- La2ScCoO6 (space group P4/mmm), at 3 GPa: PET-OMat-S (machine-learned potential) average volume per atom 12.2 Å³/atom
- BaMg14Ga (space group Amm2): LDA average volume per atom 23.2 Å³/atom
- ZrWO$_{5}$ (space group I4mm): GGA-PBEsol average volume per atom 19.5 Å³/atom
- TaTiCN (space group R3m): SevenNet-l3i5 (machine-learned potential) average volume per atom 10.5 Å³/atom
- Al8AsP3Sb4 (space group R3m), at 4.5 GPa: GGA-PBEsol average volume per atom 23.5 Å³/atom
- Li6TeO6 (space group R-3), +1.2% biaxial strain in the (0001) plane: PET-OMAD-S (machine-learned potential) average volume per atom 10.3 Å³/atom; vs measured: unstrained Li6TeO6 (R-3): volume = 9.69 Å³/atom (diffraction)
- ordered GaTe$_{0.25}$Se$_{0.75}$ (space group P2/m), +4.5% biaxial strain parallel to (001): r2SCAN+D3(BJ) average volume per atom 27.7 Å³/atom
- Sn2GeSi (space group Pmm2), -0.5% biaxial strain in the (001) plane: GFN1-xTB (tight binding) average volume per atom 27.5 Å³/atom
- Ge2SbGaTe5 (space group P3m1): LDA average volume per atom 27.3 Å³/atom
- spinel CoRh$_{2}$O$_{4}$: GGA-PBE average volume per atom 11.2 Å³/atom
- Y$_{2}$O$_{3}$ (space group R$\bar{3}$c): GGA-PBEsol average volume per atom 14.3 Å³/atom; vs measured: Y2O3 (Ia-3): volume = 15.07 Å³/atom (298 K, diffraction)
- rock-salt GeC, +1.5% biaxial strain parallel to (001): GFN1-xTB (tight binding) average volume per atom 10.8 Å³/atom